First-principles data

Compound	Symmetry	Case	lab value	Theory	Remark	Result
CoHgMn4O8	F-43m	-	-	PBE+U	-	cell volume per atom 12.1 Å^3/atom
GeSe	-	sheet, +1.5% biaxial strain in its plane	-	MS2	-	electron affinity (EA) 3.44 eV
TiMoC2	R-3m	on the lattice of VMoC2	-	RPBE	-	computed electronic band gap 0.00 eV
LaPd2Si	R-3m	-	-	DFT (PBEsol)	-	ρ_calc 8.020 g/cc; mean nearest-neighbor separation 2.665 Å; unit-cell parameter a 4.226 Å; unit-cell parameter c 15.25 Å; average distance from the Pd site to its 6 nearest neighbors 2.628 Å
Ge5SiSn6	Cm	-	-	PET-OMat-S (machine-learned potential)	-	formation energy per atom 0.07 eV atom⁻¹
Ba2TiTaO6	P4/mmm	+2% biaxial strain in the (001) plane	-	MS2	-	computed electronic band gap 0.00 eV
In4AlAs5	R3m	-	-	MACE-MPA-0 (machine-learned potential)	-	lowest ω_opt(Γ) (< 0 if imaginary) 30.79 cm⁻¹
Ga2SSe	-	2D sheet	-	hybrid DFT (HSE06)	-	computed electronic band gap 3.20 eV
AgInSe2	R3m	-	AgInSe2 (I-42d): volume 27.27 Å³/atom (diffraction)	DFT (PBEsol)	-	cell volume per atom 27.5 Å^3/atom
Ba2MoNiS6	Fm-3m	-	-	DFT (PBEsol)	-	ρ_calc 5.021 g/cc; mean nearest-neighbor separation 2.516 Å; unit-cell parameter a 9.369 Å; average distance from the S site to its 2 nearest neighbors 2.342 Å
lithium osmate	R-3c	+1.5% biaxial strain in the (0001) plane	unstrained LiOsO3 (centrosymmetric R-3c): a = 5.07, c = 13.224 Å (300 K, neutron diffraction)	DFT (PBE)	-	unit-cell parameter a 5.224 Å; unit-cell parameter c 12.99 Å; ρ_calc 7.955 g/cc; mean nearest-neighbor separation 1.958 Å; min. O–1NN distance 1.955 Å; largest O–ligand distance in the first coordination shell 1.969 Å
Fe3Ni2	Fmmm	-0.5% biaxial strain in the (001) plane	-	DFT (PBEsol)	-	largest Fe–ligand distance in the first coordination shell 3.028 Å; ε⊥ (normal to the (001) plane) 0.445 %
AgIn	P-6m2	+3% biaxial strain in the (0001) plane	-	DFT (PBEsol)	-	cell volume per atom 20.6 Å^3/atom
GaAlNP	Cm	-3% biaxial strain in the (010) plane	-	GW (G0W0 from PBE)	-	computed electronic band gap 1.15 eV
CrFeAlSb	P21	-1% uniaxial strain along [001]	-	DFT (PBE)	-	cell volume per atom 15.3 Å^3/atom
CuIn2O6Sn	P-6m2	at 5 GPa	-	DFT (r2SCAN)	-	total magnetic moment per atom 0.12 μ_B/atom
Ir4Si4Ta2TiZr	Pm	-1% biaxial strain in the (001) plane	-	DFT (PBE)	-	N(E) within ~0.4 eV of EF 0.504 states/eV per atom; elastic strain energy 3.935 meV atom⁻¹; average in-plane stress (σxx + σyy)/2 (tensile > 0) -4.097 GPa
SnSiO4	P-3m1	-	-	DFT (PBE)	doubtful	cell volume per atom 22.4 Å^3/atom
α-zirconium	-	-	volume 23.28 Å³/atom (diffraction)	DFT (PBEsol)	-	cell volume per atom 22.4 Å^3/atom
C5Si3Ti2	P3m1	at 10 GPa	-	DFT (PBEsol)	-	unit-cell parameter a 3.120 Å; unit-cell parameter c 12.81 Å; ρ_calc 3.691 g/cc; mean nearest-neighbor separation 1.891 Å; min. Si–1NN distance 1.835 Å; largest Si–ligand distance in the first coordination shell 1.897 Å
AuCuSn2	P-6m2	-	-	DFT (PBE)	without LO-TO splitting	ω_max(Γ) 208 cm⁻¹
Cl2GeSb2Si	Pmm2	-	-	r²SCAN+D3(BJ)	-	ρ_calc 3.887 g/cc; mean nearest-neighbor separation 2.443 Å; unit-cell parameter a 3.888 Å; b 3.968 Å; unit-cell parameter c 11.50 Å; average distance from the Sb site to its 2 nearest neighbors 2.577 Å
wurtzite boron nitride	-	-	BN (cubic): electronic permittivity 4.5 (polycrystal, 298 K, hot-pressed compact of crystallites, infrared reflectivity oscillator analysis); BN (hexagonal layered (hBN), P63/mmc): size of the birefringence 0.9 (single crystal, at 250 nm, optically negative, imaging spectroscopic ellipsometry); BN (zincblende, F-43m): refractive index 2.117 (visible range)	DFT (PBE)	-	lowest ω_opt(Γ) (< 0 if imaginary) 471.8 cm⁻¹; mean electronic dielectric constant ε∞ 4.623; zero-frequency electronic refractive index (directional average) 2.150; refractive index difference ne − no 0.037
GeSi3Ti2Zr2	Pm	+2.4% biaxial strain in the (100) plane	-	DFT (PBE)	-	N(E) within ~0.2 eV of EF 0.392 states/eV per atom; elastic strain energy 14.41 meV atom⁻¹; average in-plane stress (σxx + σyy)/2 (tensile > 0) 5.642 GPa